Relaxed structures from a DFT study of P on Se's site in Bi2Se3 (R-3m)

They can include metastable forms and reference structures, such as a clean host or a free molecule. Learned potentials proposed many of the starting structures, and made any amorphous part.

A periodic cell (Bi38PSe56, charge +2, atomic moments summing to 0.7 μB), relaxed in r2SCAN+rVV10:
95
Lattice="-4.1447 9.5717 -9.76 -14.5063 3.5894 0 -4.1447 11.9646 9.76" pbc="T T T"
Se -4.149 9.57 -9.733
Bi -16.515 11.93 -8.004
Bi -6.299 8.427 -7.818
Bi -12.402 11.974 -7.808
Bi -8.342 11.996 -7.835
Se -14.506 10.722 -6.321
Se -10.359 10.76 -6.266
Se -6.3 10.82 -6.277
Se -12.381 14.371 -6.293
Se -8.259 14.371 -6.276
Se -4.121 7.425 -6.071
Se -16.775 14.216 -6.069
P -18.202 12.891 -4.82
Se -16.558 9.458 -3.552
Se -14.387 13.168 -3.559
Se -10.373 5.996 -3.46
Se -8.313 16.777 -3.473
Se -6.23 6.021 -3.424
Se -12.418 9.577 -3.441
Se -8.273 9.598 -3.425
Se -10.359 13.182 -3.416
Se -6.234 13.217 -3.432
Se -16.591 16.779 -3.408
Se -12.42 16.762 -3.435
Bi -16.679 12.016 -2.588
Bi -8.275 4.798 -1.953
Bi -6.085 8.468 -1.963
Bi -6.232 15.602 -1.986
Bi -12.455 4.792 -1.93
Bi -4.147 4.809 -1.877
Bi -14.465 8.394 -1.861
Bi -10.391 8.377 -1.906
Bi -8.3 11.94 -1.931
Bi -12.425 11.954 -1.854
Bi -14.506 15.562 -1.885
Bi -10.375 15.586 -1.903
Bi -12.402 19.146 -1.893
Bi -16.532 19.193 -1.911
Bi -8.299 19.169 -1.917
Bi -18.642 15.674 -1.812
Se -18.679 17.825 -0.091
Se -6.238 3.609 -0.009
Se -2.068 3.581 0.015
Se -12.437 7.171 0.008
Se -4.159 7.187 -0.007
Se -14.526 10.784 -0.018
Se -10.344 10.778 0.022
Se -6.23 10.755 0.012
Se -16.587 14.351 -0.035
Se -12.424 14.366 0.015
Se -14.503 17.932 -0.009
Se -16.593 21.527 0.017
Se -12.433 21.536 0.029
Se -10.386 3.58 0.06
Se -8.303 7.168 0.066
Se -8.28 14.445 0.118
Se -10.346 17.972 0.058
Se -20.748 21.564 0.06
Bi -6.114 6.018 1.91
Bi -10.141 6.086 1.864
Bi -16.578 9.598 1.904
Bi -12.5 9.578 1.87
Bi -4.137 9.563 1.912
Bi -14.538 13.148 1.893
Bi -8.298 16.57 1.892
Bi -16.563 16.664 1.885
Bi -12.441 16.744 1.93
Bi -14.542 20.332 1.942
Bi -14.601 5.991 1.952
Bi -8.275 9.603 2.007
Bi -10.424 13.113 1.968
Bi -6.211 13.079 1.99
Bi -18.626 20.329 1.976
Se -14.535 8.392 3.463
Se -10.342 8.378 3.464
Se -6.173 8.384 3.494
Se -16.581 11.972 3.465
Se -12.486 11.953 3.474
Se -8.299 11.969 3.539
Se -18.618 15.519 3.488
Se -14.514 15.537 3.458
Se -10.375 15.521 3.477
Se -6.206 15.478 3.47
Se -16.583 19.106 3.463
Se -12.461 19.144 3.481
Se -14.506 10.794 6.297
Se -10.339 10.776 6.312
Se -6.218 10.769 6.294
Se -16.583 14.354 6.301
Se -12.439 14.368 6.301
Se -8.298 14.374 6.32
Se -18.651 17.957 6.309
Bi -14.501 13.174 7.838
Bi -6.211 13.171 7.832
Bi -10.347 13.181 7.854

A periodic cell (Bi38PSe56, charge +4, atomic moments summing to 0.6 μB), relaxed in r2SCAN+rVV10 with forces of up to 0.16 eV/Å left:
95
Lattice="-4.1447 9.5717 -9.76 -14.5063 3.5894 0 -4.1447 11.9646 9.76" pbc="T T T"
Bi -12.48 11.956 -7.859
Bi -8.442 12.024 -7.92
Bi -16.636 12.007 -7.835
Se -6.117 10.796 -6.365
Se -4.159 7.176 -6.3
Se -14.545 10.739 -6.304
Se -10.396 10.788 -6.321
Se -16.602 14.336 -6.282
Se -12.476 14.348 -6.274
Se -8.347 14.38 -6.281
P -6.072 10.681 -4.095
Se -10.38 5.962 -3.52
Se -16.593 9.59 -3.485
Se -12.476 9.59 -3.542
Se -8.168 9.675 -3.453
Se -6.207 12.88 -3.537
Se -14.506 13.166 -3.464
Se -12.446 16.772 -3.478
Se -8.305 16.798 -3.477
Se -6.232 6.019 -3.425
Se -10.338 13.184 -3.446
Se -16.589 16.765 -3.431
Bi -8.352 4.768 -2.004
Bi -14.53 8.345 -2.017
Bi -10.491 8.36 -2.002
Bi -12.425 11.99 -1.968
Bi -10.377 15.562 -1.953
Bi -8.319 19.207 -1.982
Bi -4.141 4.799 -1.934
Bi -16.459 11.922 -1.874
Bi -14.472 15.584 -1.906
Bi -6.234 15.761 -1.868
Bi -16.547 19.201 -1.936
Bi -12.439 19.169 -1.933
Bi -18.533 15.643 -1.778
Bi -6.317 8.261 -1.703
Bi -8.405 12.007 -1.666
Se -12.416 7.223 -0.062
Se -8.286 7.237 -0.076
Se -14.655 10.835 -0.138
Se -18.68 17.829 -0.1
Se -20.739 21.457 -0.091
Se -10.387 3.609 -0.011
Se -6.209 3.589 0.047
Se -2.07 3.606 -0.001
Se -4.162 7.176 0.036
Se -10.38 10.757 -0.025
Se -12.43 14.338 -0.015
Se -16.577 14.359 0.027
Se -8.294 14.378 0.011
Se -14.518 17.951 -0.004
Se -10.363 17.965 0.031
Se -16.6 21.543 -0.008
Se -12.437 21.562 0.007
Se -6.26 10.777 0.071
Bi -14.41 6.089 1.721
Bi -10.402 20.189 1.84
Bi -16.642 9.569 1.949
Bi -10.401 13.176 1.941
Bi -12.473 16.733 1.898
Bi -14.527 20.341 1.899
Bi -10.388 5.926 1.978
Bi -6.247 6.006 1.971
Bi -12.416 9.558 2.024
Bi -8.283 9.62 1.989
Bi -4.155 9.576 1.977
Bi -6.24 13.143 1.997
Bi -14.531 13.175 1.961
Bi -16.581 16.743 1.956
Bi -8.318 16.716 1.997
Bi -18.653 20.353 1.987
Se -14.497 8.372 3.445
Se -12.439 19.117 3.444
Se -10.419 8.358 3.507
Se -6.24 8.393 3.514
Se -16.583 11.958 3.491
Se -12.452 11.956 3.493
Se -8.319 11.979 3.514
Se -14.52 15.546 3.485
Se -10.391 15.546 3.488
Se -18.649 15.56 3.503
Se -6.216 15.563 3.507
Se -16.581 19.16 3.479
Se -18.672 17.928 6.242
Se -14.517 10.813 6.296
Se -10.358 10.791 6.27
Se -6.254 10.798 6.261
Se -16.589 14.36 6.255
Se -12.426 14.358 6.251
Se -8.308 14.38 6.28
Bi -14.485 13.203 7.81
Bi -10.349 13.169 7.829
Bi -6.24 13.186 7.81
Bi -16.61 16.723 7.794
Se -18.644 15.558 9.746

A periodic cell (Bi38PSe56, charge -1), relaxed in r2SCAN+rVV10:
95
Lattice="-4.1447 9.5717 -9.76 -14.5063 3.5894 0 -4.1447 11.9646 9.76" pbc="T T T"
Bi -16.573 11.967 -7.814
Bi -12.451 11.962 -7.827
Bi -8.294 11.963 -7.828
Se -4.152 7.174 -6.266
Se -14.51 10.78 -6.269
Se -10.372 10.768 -6.275
Se -6.227 10.762 -6.267
Se -16.599 14.35 -6.264
Se -12.432 14.356 -6.277
Se -8.3 14.36 -6.287
P -4.152 9.567 -3.555
Se -10.358 5.986 -3.49
Se -6.203 5.975 -3.518
Se -16.597 9.566 -3.522
Se -12.434 9.573 -3.485
Se -8.292 9.587 -3.517
Se -6.237 13.143 -3.52
Se -14.515 13.179 -3.523
Se -10.38 13.158 -3.487
Se -16.567 16.734 -3.524
Se -8.28 16.741 -3.486
Se -12.428 16.751 -3.494
Bi -6.107 8.441 -2.053
Bi -16.696 12.03 -2.06
Bi -18.657 15.419 -2.059
Bi -14.516 15.549 -1.951
Bi -12.431 4.795 -1.931
Bi -8.27 4.812 -1.93
Bi -4.144 4.791 -1.948
Bi -14.52 8.404 -1.932
Bi -10.335 8.381 -1.93
Bi -12.469 11.966 -1.935
Bi -8.292 11.961 -1.946
Bi -6.203 15.524 -1.932
Bi -10.361 15.552 -1.937
Bi -16.595 19.112 -1.938
Bi -12.433 19.143 -1.938
Bi -8.282 19.138 -1.932
Se -10.368 3.582 -0.01
Se -6.22 3.584 -0.011
Se -2.079 3.585 -0.008
Se -12.443 7.177 -0.007
Se -8.325 7.16 0.023
Se -4.147 7.169 -0.006
Se -14.486 10.75 0.027
Se -10.371 10.767 -0.006
Se -6.225 10.769 -0.008
Se -16.575 14.361 -0.003
Se -12.438 14.358 -0.004
Se -8.293 14.354 -0.005
Se -14.507 17.945 -0.004
Se -10.363 17.946 -0.003
Se -18.653 17.974 0.027
Se -20.727 21.529 -0.006
Se -16.581 21.528 -0.007
Se -12.435 21.533 -0.004
Bi -14.503 5.975 1.941
Bi -10.351 6.001 1.923
Bi -6.23 5.986 1.904
Bi -16.585 9.573 1.908
Bi -12.461 9.578 1.915
Bi -8.3 9.555 1.913
Bi -4.156 9.564 1.905
Bi -14.524 13.149 1.906
Bi -10.37 13.149 1.934
Bi -6.219 13.148 1.906
Bi -16.597 16.739 1.908
Bi -12.446 16.739 1.931
Bi -8.292 16.746 1.934
Bi -18.657 20.308 1.911
Bi -14.519 20.334 1.93
Bi -10.364 20.336 1.933
Se -14.517 8.368 3.489
Se -10.353 8.371 3.488
Se -6.215 8.372 3.474
Se -16.59 11.962 3.475
Se -12.442 11.965 3.487
Se -8.292 11.956 3.477
Se -18.658 15.544 3.476
Se -14.517 15.548 3.477
Se -10.369 15.546 3.487
Se -6.224 15.543 3.484
Se -16.581 19.138 3.486
Se -12.442 19.139 3.486
Se -14.508 10.757 6.267
Se -10.37 10.756 6.271
Se -6.213 10.765 6.267
Se -8.292 14.348 6.266
Se -16.576 14.357 6.27
Se -12.434 14.364 6.275
Se -18.651 17.957 6.274
Bi -14.502 13.163 7.829
Bi -10.364 13.155 7.823
Bi -6.213 13.163 7.825
Se -4.149 11.96 9.754

A periodic cell (Bi38PSe56, charge +1), relaxed in r2SCAN+rVV10:
95
Lattice="-4.1447 9.5717 -9.76 -14.5063 3.5894 0 -4.1447 11.9646 9.76" pbc="T T T"
Se -4.173 9.569 -9.686
Bi -12.493 11.976 -7.809
Bi -8.392 11.977 -7.818
Bi -16.715 11.85 -7.633
Bi -18.822 15.508 -7.634
Se -12.41 14.414 -6.294
Se -8.286 14.379 -6.258
Se -4.243 7.025 -6.221
Se -14.538 10.75 -6.21
Se -10.42 10.772 -6.242
Se -6.393 10.766 -6.218
Se -17.28 13.967 -5.561
P -18.378 13.335 -3.65
Se -10.42 5.944 -3.467
Se -6.223 5.942 -3.51
Se -12.455 9.55 -3.478
Se -8.307 9.536 -3.539
Se -16.585 9.55 -3.489
Se -14.429 13.178 -3.51
Se -10.351 13.157 -3.491
Se -6.211 13.215 -3.49
Se -16.52 16.832 -3.505
Se -12.415 16.768 -3.489
Se -8.278 16.772 -3.459
Bi -6.08 8.459 -2.331
Bi -16.504 12.005 -2.032
Bi -18.564 15.614 -2.021
Bi -8.371 4.735 -1.899
Bi -12.485 4.767 -1.89
Bi -4.155 4.81 -1.912
Bi -10.437 8.335 -1.915
Bi -14.511 8.362 -1.904
Bi -8.264 11.949 -1.916
Bi -12.399 11.963 -1.917
Bi -10.349 15.542 -1.945
Bi -14.468 15.578 -1.919
Bi -6.211 15.56 -1.922
Bi -12.435 19.146 -1.921
Bi -16.568 19.19 -1.909
Bi -8.308 19.161 -1.878
Se -6.201 10.721 -0.072
Se -10.378 3.604 0.017
Se -6.266 3.605 0.006
Se -12.437 7.177 0.004
Se -4.158 7.194 -0.037
Se -10.346 10.745 -0.009
Se -14.49 10.757 0.013
Se -8.3 14.304 -0.026
Se -16.566 14.366 -0.028
Se -12.432 14.35 -0.006
Se -14.507 17.946 0.015
Se -10.387 17.944 0.034
Se -18.649 17.979 0.029
Se -12.458 21.523 0.046
Se -2.026 3.538 0.104
Se -8.338 7.155 0.052
Se -20.747 21.62 0.129
Se -16.598 21.551 0.051
Bi -10.187 6.101 1.83
Bi -6.143 6.013 1.938
Bi -16.594 9.603 1.903
Bi -12.455 9.552 1.924
Bi -8.233 9.635 1.933
Bi -4.124 9.579 1.895
Bi -10.384 13.118 1.941
Bi -6.195 13.13 1.892
Bi -14.514 13.15 1.928
Bi -8.326 16.647 1.947
Bi -16.588 16.735 1.936
Bi -10.446 20.288 1.915
Bi -12.468 16.716 1.952
Bi -18.672 20.308 1.969
Bi -14.56 20.332 1.968
Se -14.541 8.399 3.515
Se -10.305 8.397 3.457
Se -6.18 8.405 3.485
Se -12.45 11.946 3.495
Se -16.588 11.979 3.483
Se -8.275 11.977 3.496
Se -18.658 15.537 3.482
Se -14.53 15.531 3.506
Se -10.392 15.498 3.51
Se -6.241 15.493 3.499
Se -16.6 19.113 3.525
Se -12.474 19.107 3.509
Se -14.514 10.789 6.299
Se -10.362 10.784 6.282
Se -6.21 10.773 6.301
Se -16.601 14.346 6.308
Se -12.466 14.339 6.296
Se -8.296 14.355 6.315
Se -18.683 17.929 6.303
Bi -10.371 13.173 7.848
Bi -6.223 13.146 7.88
Bi -14.534 13.17 7.876

A periodic cell (Bi38PSe56, charge +3), relaxed in r2SCAN+rVV10:
95
Lattice="-4.1447 9.5717 -9.76 -14.5063 3.5894 0 -4.1447 11.9646 9.76" pbc="T T T"
Se -18.644 13.167 -9.748
Bi -16.515 11.918 -8.024
Bi -6.299 8.436 -7.833
Bi -12.397 11.962 -7.832
Bi -8.344 11.995 -7.839
Se -14.495 10.739 -6.304
Se -10.367 10.765 -6.257
Se -6.296 10.825 -6.264
Se -12.386 14.387 -6.287
Se -8.269 14.378 -6.264
Se -16.778 14.234 -6.084
Se -4.089 7.465 -6.044
P -18.155 12.902 -4.785
Se -16.537 9.445 -3.591
Se -14.358 13.173 -3.619
Se -10.386 5.978 -3.516
Se -12.454 9.57 -3.498
Se -10.358 13.167 -3.474
Se -6.224 13.213 -3.474
Se -16.58 16.784 -3.464
Se -12.43 16.752 -3.488
Se -8.313 16.779 -3.52
Se -6.275 6 -3.437
Se -8.284 9.569 -3.449
Bi -16.594 11.991 -2.587
Bi -8.331 4.726 -2.005
Bi -10.461 8.361 -1.953
Bi -8.308 11.931 -1.957
Bi -6.244 15.6 -2.028
Bi -4.156 4.786 -1.908
Bi -14.484 8.369 -1.887
Bi -12.417 11.951 -1.892
Bi -14.501 15.562 -1.904
Bi -10.382 15.575 -1.942
Bi -12.411 19.135 -1.929
Bi -16.525 19.198 -1.949
Bi -8.308 19.165 -1.948
Bi -18.618 15.71 -1.84
Bi -6.382 8.294 -1.748
Se -18.669 17.827 -0.105
Se -6.233 3.608 -0.032
Se -2.077 3.583 0
Se -12.407 7.159 -0.004
Se -8.301 7.176 -0.006
Se -4.164 7.185 -0.031
Se -6.245 10.743 0.011
Se -14.528 10.774 -0.034
Se -10.346 10.768 -0.003
Se -16.587 14.346 -0.046
Se -12.423 14.36 -0.003
Se -14.503 17.927 -0.023
Se -10.347 17.967 0.035
Se -16.586 21.534 0.007
Se -12.426 21.533 0.021
Se -20.735 21.562 0.045
Se -10.382 3.607 0.053
Se -8.281 14.436 0.096
Bi -14.626 6.003 1.942
Bi -6.097 6.019 1.917
Bi -16.573 9.603 1.907
Bi -12.493 9.575 1.857
Bi -4.112 9.569 1.918
Bi -14.523 13.152 1.9
Bi -8.29 16.56 1.875
Bi -16.544 16.669 1.904
Bi -12.43 16.749 1.935
Bi -14.533 20.331 1.949
Bi -10.237 6.019 1.991
Bi -8.261 9.612 1.997
Bi -10.418 13.113 1.962
Bi -6.2 13.083 2.001
Bi -18.61 20.343 1.992
Se -14.531 8.395 3.47
Se -10.35 8.36 3.473
Se -6.18 8.384 3.492
Se -12.476 11.938 3.479
Se -16.57 11.968 3.483
Se -8.3 11.959 3.542
Se -18.617 15.52 3.507
Se -14.503 15.535 3.483
Se -10.364 15.523 3.492
Se -6.204 15.493 3.487
Se -16.579 19.113 3.49
Se -12.446 19.152 3.498
Se -14.501 10.791 6.248
Se -12.438 14.328 6.235
Se -10.336 10.775 6.257
Se -6.217 10.767 6.254
Se -16.581 14.347 6.253
Se -8.293 14.36 6.272
Se -18.656 17.947 6.26
Bi -14.516 13.154 7.801
Bi -10.352 13.166 7.821
Bi -6.217 13.16 7.8
Bi -16.618 16.742 7.791

A periodic cell (Bi38PSe56, charge +2, atomic moments summing to 0.7 μB), relaxed in r2SCAN+rVV10:
95
Lattice="-4.1447 9.5717 -9.76 -14.5063 3.5894 0 -4.1447 11.9646 9.76" pbc="T T T"
Se -18.648 13.166 -9.732
Bi -16.512 11.928 -7.993
Bi -6.287 8.438 -7.817
Bi -12.401 11.978 -7.818
Bi -8.328 12.002 -7.831
Se -14.497 10.733 -6.297
Se -10.364 10.768 -6.26
Se -6.283 10.824 -6.264
Se -12.384 14.37 -6.284
Se -8.267 14.376 -6.263
Se -16.756 14.202 -6.083
Se -4.119 7.447 -6.036
P -18.192 12.915 -4.775
Se -16.548 9.462 -3.562
Se -14.392 13.168 -3.575
Se -10.37 5.997 -3.475
Se -12.426 9.571 -3.455
Se -12.435 16.753 -3.462
Se -8.313 16.777 -3.489
Se -6.242 6.011 -3.438
Se -8.281 9.59 -3.444
Se -10.365 13.171 -3.447
Se -6.223 13.205 -3.444
Se -16.598 16.757 -3.436
Bi -16.665 12.006 -2.551
Bi -8.293 4.793 -1.951
Bi -6.113 8.442 -1.961
Bi -6.237 15.602 -1.994
Bi -12.459 4.794 -1.933
Bi -4.147 4.802 -1.887
Bi -14.472 8.382 -1.864
Bi -10.395 8.375 -1.905
Bi -8.308 11.935 -1.939
Bi -12.431 11.952 -1.869
Bi -14.519 15.553 -1.892
Bi -10.391 15.575 -1.917
Bi -12.421 19.138 -1.906
Bi -16.541 19.18 -1.93
Bi -8.307 19.164 -1.919
Bi -18.651 15.668 -1.803
Se -18.665 17.834 -0.09
Se -6.227 3.604 -0.012
Se -2.069 3.585 0.017
Se -12.435 7.172 0.013
Se -4.156 7.184 -0.018
Se -14.523 10.78 -0.015
Se -10.35 10.784 0.017
Se -6.234 10.757 0.012
Se -16.585 14.348 -0.025
Se -12.426 14.366 0.015
Se -14.507 17.931 -0.009
Se -10.35 17.969 0.049
Se -16.59 21.52 0.01
Se -12.428 21.535 0.031
Se -10.39 3.587 0.057
Se -8.322 7.168 0.074
Se -8.287 14.439 0.112
Se -20.738 21.553 0.051
Bi -6.12 6.024 1.912
Bi -10.178 6.077 1.896
Bi -16.576 9.602 1.909
Bi -12.486 9.585 1.878
Bi -4.128 9.557 1.91
Bi -14.524 13.155 1.908
Bi -8.284 16.577 1.877
Bi -16.547 16.673 1.903
Bi -12.431 16.753 1.935
Bi -14.53 20.336 1.946
Bi -14.586 6.002 1.954
Bi -8.275 9.601 1.993
Bi -10.411 13.126 1.971
Bi -6.204 13.086 1.996
Bi -18.612 20.343 1.984
Se -14.529 8.397 3.478
Se -10.344 8.384 3.484
Se -6.186 8.387 3.498
Se -16.577 11.971 3.482
Se -12.475 11.953 3.492
Se -8.298 11.969 3.542
Se -18.622 15.517 3.5
Se -14.504 15.541 3.486
Se -10.365 15.537 3.493
Se -6.205 15.496 3.483
Se -16.578 19.118 3.488
Se -12.452 19.154 3.497
Se -14.506 10.792 6.275
Se -10.344 10.776 6.284
Se -6.219 10.77 6.285
Se -16.583 14.359 6.289
Se -12.436 14.366 6.285
Se -8.3 14.366 6.301
Se -18.654 17.953 6.294
Bi -14.507 13.172 7.833
Bi -10.357 13.169 7.849
Bi -6.222 13.169 7.831

A periodic cell (Bi38PSe56, charge +5), relaxed in r2SCAN+rVV10:
95
Lattice="-4.1447 9.5717 -9.76 -14.5063 3.5894 0 -4.1447 11.9646 9.76" pbc="T T T"
Bi -8.506 12.029 -7.959
Bi -12.496 11.934 -7.862
Bi -16.626 11.983 -7.857
Se -6.217 10.758 -6.387
Se -4.155 7.171 -6.293
Se -14.549 10.729 -6.279
Se -10.415 10.775 -6.31
Se -16.579 14.327 -6.291
Se -12.471 14.333 -6.257
Se -8.333 14.363 -6.278
P -6.024 10.696 -4.114
Se -8.035 9.714 -3.614
Se -6.205 12.912 -3.591
Se -10.415 5.96 -3.535
Se -6.227 5.975 -3.463
Se -12.472 9.527 -3.536
Se -16.608 9.555 -3.531
Se -14.501 13.136 -3.514
Se -10.335 13.161 -3.494
Se -16.582 16.734 -3.457
Se -12.446 16.748 -3.527
Se -8.303 16.781 -3.514
Bi -8.371 4.745 -2.035
Bi -4.153 4.753 -1.962
Bi -14.584 8.298 -2.032
Bi -12.422 11.967 -1.992
Bi -10.391 15.532 -1.994
Bi -12.454 19.139 -1.961
Bi -16.543 19.18 -1.969
Bi -8.336 19.177 -2.002
Bi -10.57 8.292 -1.93
Bi -16.44 11.885 -1.903
Bi -14.465 15.556 -1.934
Bi -6.239 15.754 -1.887
Bi -6.261 8.21 -1.715
Bi -8.377 12.021 -1.712
Bi -18.515 15.654 -1.729
Se -14.639 10.811 -0.15
Se -12.407 7.204 -0.093
Se -8.242 7.226 -0.113
Se -10.364 10.745 -0.062
Se -18.666 17.838 -0.101
Se -20.73 21.455 -0.095
Se -14.506 3.601 -0.005
Se -10.383 3.603 -0.03
Se -6.248 3.591 0.016
Se -2.048 3.568 0.002
Se -4.165 7.15 0.016
Se -6.244 10.751 0.047
Se -16.572 14.343 0.012
Se -12.427 14.312 -0.027
Se -8.287 14.351 -0.019
Se -14.521 17.926 -0.011
Se -10.368 17.924 0.013
Se -16.603 21.517 -0.017
Se -12.451 21.536 -0.008
Bi -14.462 6.042 1.837
Bi -10.41 20.122 1.807
Bi -16.627 9.554 1.948
Bi -10.377 13.171 1.942
Bi -12.473 16.701 1.906
Bi -14.526 20.319 1.897
Bi -10.361 5.912 1.986
Bi -6.232 6.007 1.982
Bi -12.391 9.573 2.01
Bi -8.256 9.608 1.974
Bi -4.142 9.567 1.985
Bi -6.224 13.118 1.997
Bi -14.512 13.154 1.966
Bi -16.563 16.728 1.973
Bi -8.294 16.701 2.007
Bi -18.639 20.346 2.003
Se -14.481 8.377 3.46
Se -10.407 8.356 3.5
Se -6.238 8.385 3.532
Se -16.574 11.941 3.502
Se -12.431 11.95 3.508
Se -8.305 11.96 3.521
Se -18.649 15.54 3.523
Se -14.519 15.521 3.51
Se -10.379 15.529 3.502
Se -6.213 15.54 3.522
Se -16.583 19.133 3.5
Se -12.446 19.087 3.456
Se -10.354 10.769 6.226
Se -6.257 10.767 6.226
Se -16.601 14.322 6.213
Se -12.431 14.342 6.206
Se -8.306 14.345 6.239
Se -18.689 17.893 6.203
Se -14.512 10.789 6.256
Bi -10.365 13.14 7.795
Bi -6.257 13.144 7.789
Bi -14.485 13.181 7.779
Bi -16.645 16.667 7.763

A periodic cell (Bi38PSe56, charge +4, atomic moments summing to 0.6 μB), relaxed in r2SCAN+rVV10 with forces of up to 0.19 eV/Å left:
95
Lattice="-4.1447 9.5717 -9.76 -14.5063 3.5894 0 -4.1447 11.9646 9.76" pbc="T T T"
Bi -8.468 12.041 -7.937
Bi -16.617 12.004 -7.842
Bi -12.482 11.955 -7.848
Se -6.167 10.786 -6.395
Se -4.152 7.186 -6.286
Se -14.546 10.75 -6.285
Se -10.398 10.792 -6.298
Se -16.585 14.341 -6.29
Se -12.472 14.351 -6.252
Se -8.332 14.375 -6.269
P -6.045 10.711 -4.133
Se -6.216 12.909 -3.557
Se -10.388 5.979 -3.533
Se -16.594 9.581 -3.489
Se -12.469 9.576 -3.543
Se -8.178 9.649 -3.474
Se -14.523 13.157 -3.484
Se -10.346 13.173 -3.469
Se -12.457 16.762 -3.499
Se -8.304 16.786 -3.49
Se -6.226 6.007 -3.447
Se -16.598 16.748 -3.445
Bi -8.355 4.775 -2.008
Bi -14.539 8.336 -1.998
Bi -10.466 8.375 -2.024
Bi -12.44 11.986 -1.97
Bi -10.392 15.551 -1.965
Bi -8.329 19.2 -1.991
Bi -4.151 4.784 -1.942
Bi -16.464 11.912 -1.863
Bi -14.486 15.571 -1.91
Bi -6.24 15.755 -1.859
Bi -16.567 19.187 -1.938
Bi -12.457 19.157 -1.94
Bi -18.548 15.628 -1.772
Bi -6.3 8.259 -1.711
Bi -8.405 11.996 -1.698
Se -8.256 7.235 -0.08
Se -14.636 10.83 -0.12
Se -18.668 17.855 -0.073
Se -20.733 21.464 -0.086
Se -14.502 3.605 -0.014
Se -10.375 3.614 -0.012
Se -6.234 3.606 0.035
Se -2.062 3.596 0.004
Se -12.414 7.22 -0.033
Se -4.169 7.175 0.034
Se -10.391 10.762 -0.024
Se -12.437 14.337 -0.01
Se -16.584 14.363 0.026
Se -8.297 14.368 0
Se -14.522 17.948 0
Se -10.364 17.951 0.019
Se -16.603 21.538 -0.006
Se -12.445 21.555 0
Se -6.255 10.771 0.061
Bi -14.399 6.093 1.752
Bi -10.389 20.171 1.822
Bi -12.464 16.731 1.908
Bi -14.517 20.35 1.906
Bi -10.372 5.943 1.989
Bi -6.237 6.018 1.983
Bi -16.627 9.573 1.955
Bi -12.413 9.58 2.02
Bi -8.275 9.621 1.984
Bi -4.148 9.586 1.987
Bi -6.227 13.147 1.995
Bi -14.518 13.18 1.97
Bi -10.386 13.186 1.951
Bi -8.302 16.721 2.003
Bi -16.573 16.752 1.969
Bi -18.64 20.345 1.987
Se -14.499 8.383 3.464
Se -10.414 8.372 3.518
Se -6.243 8.401 3.534
Se -16.582 11.964 3.509
Se -12.445 11.971 3.516
Se -8.313 11.981 3.524
Se -14.514 15.549 3.507
Se -18.653 15.564 3.525
Se -10.379 15.554 3.508
Se -6.216 15.56 3.525
Se -12.437 19.12 3.455
Se -16.579 19.158 3.5
Se -6.257 10.79 6.245
Se -16.593 14.366 6.242
Se -12.435 14.362 6.234
Se -18.674 17.929 6.234
Se -14.522 10.802 6.279
Se -10.367 10.787 6.259
Se -8.31 14.37 6.264
Bi -14.493 13.199 7.802
Bi -10.368 13.161 7.824
Bi -6.25 13.174 7.809
Bi -16.62 16.726 7.796

A periodic cell (Bi20PSe29, charge +1), relaxed in r2SCAN+rVV10:
50
Lattice="-10.3616 3.5894 0 -4.1447 -4.7858 -9.76 -6.217 -5.9823 9.76" pbc="T T T"
Bi -8.368 -2.431 -7.888
Bi -12.452 -2.398 -7.805
Se -6.263 -3.519 -6.465
Se -10.314 -3.584 -6.257
Se -14.52 -3.542 -6.252
Se -12.445 -0.035 -6.207
P -5.056 -4.623 -3.715
Se -7.372 -4.583 -3.642
Se -16.569 -4.8 -3.451
Se -6.241 -1.044 -3.49
Se -12.412 -4.846 -3.442
Se -10.333 -1.266 -3.449
Bi -4.297 -2.492 -2.063
Bi -10.44 -6.158 -1.87
Bi -18.683 -5.999 -1.927
Bi -14.534 -6.017 -1.944
Bi -8.172 -2.319 -1.915
Bi -10.403 1.169 -1.933
Bi -12.309 -2.501 -1.823
Bi -6.067 -6.132 -1.715
Se -12.296 -7.138 -0.094
Se -10.421 -3.544 -0.097
Se -16.633 -7.1 0.001
Se -12.478 -0.027 -0.024
Se -8.309 -0.004 0.007
Se -4.171 0.032 0.005
Se -10.359 3.567 0
Se -8.333 -7.207 0.075
Se -14.408 -3.669 0.111
Se -6.217 -3.583 0.052
Bi -10.277 -8.37 1.911
Bi -6.213 -1.228 1.935
Bi -2.089 -1.198 1.879
Bi -10.376 -1.148 1.945
Bi -16.561 -4.819 2.014
Bi -8.246 -4.814 2.003
Bi -14.482 -1.176 1.96
Bi -12.413 -4.792 2.051
Se -14.49 -5.983 3.523
Se -10.309 -5.998 3.535
Se -6.225 -5.95 3.527
Se -12.419 -2.362 3.529
Se -8.302 -2.371 3.486
Se -4.138 -2.369 3.501
Se -8.334 -7.267 6.238
Se -14.548 -3.587 6.277
Se -10.386 -3.612 6.266
Se -6.279 -3.645 6.263
Bi -8.351 -4.903 7.796
Bi -12.462 -4.706 7.858
